Calculated properties

ordered HfAuIn0.25Ga0.75 [P-43m], at 4 GPa
functional: DFT (PBEsol)
mean atomic volume: 19.7 Å³ per atom

GaSe [C2/m]
functional: DFT-LDA
mean atomic volume: 23.6 Å³ per atom
experiment: GaSe (P63/mmc): volume = 24.24 Å³/atom (diffraction)